Task: estimate the HSE06 hybrid DFT result for L12 Ni3Fe [Pm-3m, #221] (-1.2% (001) biaxial strain).
Answer: V/N 11.1 Å³ per atom
In experiments on unstrained Ni3Fe (Pm-3m), the volume is 11.14 Å³/atom (diffraction).